With MACE-MPA-0 (machine-learned potential), we obtain for LuO₇ScSi₂ (space group C2) a bulk modulus of 153 GPa.
Calculations on the (001) surface of cerussite (PbCO3) (space group Pnma) (4.3 Å film) with PBE yield a calculated smallest direct gap of 3.360 eV. As measured, bulk PbCO3 (Pnma) has a band gap of 4.4 eV.
Calculations on SrCaTiRuO6 (space group Pmmm) with PBEsol yield a density of 5.346 g/cm³, a mean distance to the nearest neighbour of 2.080 Å, a lattice constant a of 3.816 Å, a lattice constant b of 5.483 Å, a lattice constant c of 5.533 Å and a mean distance from Sr to its 12 nearest neighbours of 2.748 Å.
With PBEsol, we obtain for Al₂MgO₄ (space group R3m) a calculated widest gap near the Fermi level of 4.498 eV and a calculated gap between filled and empty levels of 4.498 eV.
With PBEsol, we obtain for a (010)-oriented surface of monoclinic NbTe₂ (space group C2/m) (thickness t = 5.4 Å) a work function of 5.15 eV.
With PBEsol, we obtain for a sheet of In3Se2S a calculated band gap of 1.41 eV.
Calculations on a two-dimensional crystal of rhombohedral S₂W (3 monolayers) with r2SCAN+D3(BJ) (remark: doubtful) yield an ionization energy of 5.39 eV. In the lab, S2W (R3m) shows an ionisation energy of 5.74 eV (film, 1 layer).
With r2SCAN, we obtain for Th-site La in B₆Th (space group Pm-3m) (1 of 4 replaced) (remark: doubtful) a substitution energy of -0.70 eV.
With EAM (force field), we obtain for a (100)-oriented surface of D023 Al₃Zr (thickness t = 10.0 Å) a surface energy of 1.03 J/m2.
With r2SCAN, we obtain for a neutral H interstitial defect in C₃Hf₂Ti (space group I4/mmm) (relative to the pure elements, supercell of 30 atoms) (remark: doubtful: it includes the strain energy of another functional's geometry) a defect formation energy of 0.76 eV.
With PBE+D3(BJ), we obtain for TaSnS2Se2 (space group Pm) a lattice constant a of 5.809 Å, a lattice constant b of 3.577 Å, a lattice constant c of 6.630 Å, a density of 6.290 g/cm³, a mean distance to the nearest neighbour of 2.532 Å and a β of the conventional cell of 91.39 °.
With PBEsol, we obtain for wurtzite AlN (space group P6₃mc) a volume of 10.5 Å³/atom. Experiment gives it a volume of 10.43 Å³/atom (diffraction).
With PET-OMat-S (machine-learned potential), we obtain for a (010)-oriented surface of AsGaInP (space group Pmc2₁) (thickness t = 14.3 Å) a surface energy of 0.49 J/m2.
Calculations on a neutral Ta vacancy (site 1 of 2) in LuScTa2O8 (space group C2) (24-atom cell, from the pure elements) with r2SCAN yield a defect formation energy of 17.52 eV.
Calculations on Al-site Pb in wurtzite AlAs (space group P6₃mc) (Pb doping level: 5.56%) with LDA yield a lattice constant a of 4.016 Å, a lattice constant c of 6.571 Å, a mean distance from the doped site to its 4 nearest neighbours of 2.724 Å and a change in volume per atom of 2.065 %.
With LDA, we obtain for a (11-20)-oriented surface of AsIn₃NP (space group P3m1) (thickness t = 7.9 Å) (remark: doubtful: it includes the strain energy of another functional's geometry) a surface energy of 0.52 J/m2.
Calculations on a (11-20)-oriented surface of GaLuO₃ (space group R3c) (thickness t = 5.4 Å) with r2SCAN+D3(BJ) yield a calculated band gap of 3.23 eV.
Calculations on the (10-10) surface of AgRhO2 (space group P63/mmc) (5.3 Å film) with PW91 (remark: doubtful: it includes the strain energy of another functional's geometry) yield a surface energy of 1.02 J/m2.
With PBE, we obtain for a (11-20)-oriented surface of RhRu (space group R-3m) (thickness t = 8.1 Å) a mean distance to the nearest neighbour of 2.571 Å, a distance between the film's outermost nuclei of 6.593 Å and a shortest distance between two atoms of 2.529 Å.
With PBE, we obtain for Ga-site Cd in GaTe (space group P-3m1) (1 of 18 replaced) a substitution energy of -0.01 eV.
With PBE, we obtain for a (010)-oriented surface of GeNiPtSi (space group Pmc2₁) (thickness t = 17.7 Å) (remark: doubtful: it includes the strain energy of another functional's geometry) a surface energy of 1.71 J/m2.
With PET-OMat-S (machine-learned potential), we obtain for a (001)-oriented surface of Al₁₂W (space group Im-3) (thickness t = 3.8 Å) a surface energy of 1.23 J/m2.
With PBE, we obtain for BaCuNaO₂ (space group C2/c) a shear modulus (Hill average) of 12.16 GPa, a Young's modulus (Hill average) of 33.44 GPa, a highest zone-centre vibration of the computed cell of 579.5 cm⁻¹, a Poisson's ratio (Hill average) of 0.375, a longitudinal speed of sound in a polycrystal of 3.600 km/s and a transverse speed of sound in a polycrystal of 1.609 km/s.
With PET-OMAD-S+D3(BJ) (machine-learned potential), we obtain for Al₄SSeTe₂ (space group P3m1) a volume of 25.3 Å³/atom.
Calculations on a (001)-oriented surface of rutile-type O₂Zr (space group P4₂/mnm) (thickness t = 4.8 Å) with PBEsol yield a calculated band gap of 2.53 eV. As measured, bulk O2Zr (phase not stated) has a band gap of 5.8 eV (indirect).
With LDA, we obtain for a (010)-oriented surface of N₂OTi₂ (space group Cmc2₁) (thickness t = 6.0 Å) (remark: doubtful: it includes the strain energy of another functional's geometry) a surface energy of 1.57 J/m2.
With revPBE+D3, we obtain for vacancy-ordered double perovskite Cs2TeCl6 (space group Fm-3m) an energy of formation of -1.61 eV/atom.
With LDA, we obtain for a two-dimensional crystal of PSb (space group Aem2) (1L) a calculated smallest direct gap of 0.632 eV.
Calculations on a (001) film of NiSi (about 11 Å thick, with Pt for the outermost Ni) with PBEsol yield a density of states within about 0.2 eV of the Fermi level of 0.325 states/eV per atom.
With r2SCAN+D3(BJ), we obtain for a two-dimensional crystal of AlCl₃ (space group C2/m) (2 monolayers) an electron affinity of 2.05 eV.
Calculations on a (11-20)-oriented surface of CSi₃ (space group P3m1) (thickness t = 10.1 Å) with CHGNet 0.3.0 (machine-learned potential) yield a surface energy of 0.67 J/m2.
With PBE, we obtain for a (100)-oriented surface of AsGa₃Sb₂ (space group I-4m2) (thickness t = 6.3 Å) (remark: doubtful: it includes the strain energy of another functional's geometry) a surface energy of 0.49 J/m2.